DFT results

Measurements on MgZnO2 (alloy, P63mc) find a band gap of 4.5 eV (film). MgZnO2(11-20) (R3m, No. 160) (film thickness 4.9 Å) was studied in HSE06@PBE, where its calculated smallest direct gap equals 3.923 eV.
The (110) surface of Na2HgO2 (I4/mmm) (9.8 Å film) was studied in HSE06@PBE, where its calculated smallest direct gap equals 3.389 eV.
Within HSE06 hybrid DFT, YInAl2N4 (R3m, No. 160) is found to have a calculated smallest direct gap of 3.050 eV.
In experiments on MgSiN2 (Pna21), the smallest direct gap is 6.35 eV (film, optical transmittance). MgSiN2(11-20) (P3m1, No. 156) (film thickness 9.3 Å) was studied in HSE06@PBE, where its calculated smallest direct gap equals 2.996 eV.
A two-dimensional structure of InGaSe2 (R3m, No. 160) (1 ML) was studied in PBE0@PBE, where its calculated smallest direct gap equals 3.083 eV.
Ge3Si(10-10) (P63mc, No. 186) (film thickness: 6.9 Å, termination: H) was studied in HSE06 hybrid DFT, where its calculated smallest direct gap equals 1.850 eV.
Experiment gives PbF2 (CaF2 type, Fm-3m) a band gap of 5.0 eV (approximate). alpha-PbF2 (Pnma, No. 62) was studied in DFT (PBEsol), where its calculated smallest direct gap equals 4.397 eV.
Within DFT (PBE), Na3AsSe4(100) (P-421c, No. 114) (film thickness 11.1 Å) is found to have a calculated smallest direct gap of 0.934 eV.